Calculated properties

* Ni3Sb (I4/mmm): DFT (r2SCAN) rigidity modulus 56.4 GPa, Young's modulus 154 GPa
* BaTc2B2 (I4/mmm): DFT (PBEsol) net spin moment 0.00 μ_B/atom
* Ag2ZnSiO4 (Pc): an optimally tuned hybrid (PBE-based) optimally tuned short-range exact-exchange fraction 41.9 %, spread of the Wannier function used for tuning 0.72 Å²
* Hg2GaTe3Br (Pc): r2SCAN+rVV10 net spin moment 0.00 μ_B/atom
* niobium iron antimonide half-Heusler: Boltzmann equation in r2SCAN relative coherence contribution to the lattice thermal conductivity at 300 K (BTE, r2SCAN) 0.00 %, lattice thermal conductivity anisotropy ratio κ_max/κ_min at 300 K (BTE, r2SCAN) 1.00, lattice thermal conductivity along the least conductive direction at 300 K (BTE, r2SCAN) 30.50 W/(m·K), r2SCAN BTE mode-averaged phonon linewidth normalized by frequency at 300 K 0.50 %, average lattice thermal conductivity at 300 K from the Boltzmann transport equation with r2SCAN 30.50 W/(m·K) [experiment: thermal conductivity = 17.3 W/(m K) (polycrystal, 99% dense, 295 K, less the electrons' part, laser flash)]
* Ta2VN5 (Cmcm): hybrid DFT (HSE06) computed band gap Eg 1.52 eV
* copper germanide (Cu3Ge) (I4/mmm), (111) face: DFT (r2SCAN) work function Φ 4.65 eV [experiment: Cu3Ge (ε1, orthorhombic, Pmmn): work function = 4.47 eV (film, epitaxial on c-plane sapphire, average, calibrated against HOPG, KPFM)]
* Ca4CrRhV2O12 (P-1): derived from Berry phases for the Born charges (r2SCAN+U) largest principal Born effective charge of V 10.82 e
* ordered Ba0.75Sr0.25O (I4/mmm): hybrid DFT (HSE06) mean atomic volume 20.2 Å^3/atom
* Rb2NiAs2 (Cmcm): r2SCAN+rVV10 static k value 11.5
* Ac3Ag3As4 (I-43d): DFT (r2SCAN) calculated density 8.47 g/cm^3, cohesive energy 3.96 eV/atom
* LiGaTi2O6 (Cm): DFT (PBEsol) incompressibility 128 GPa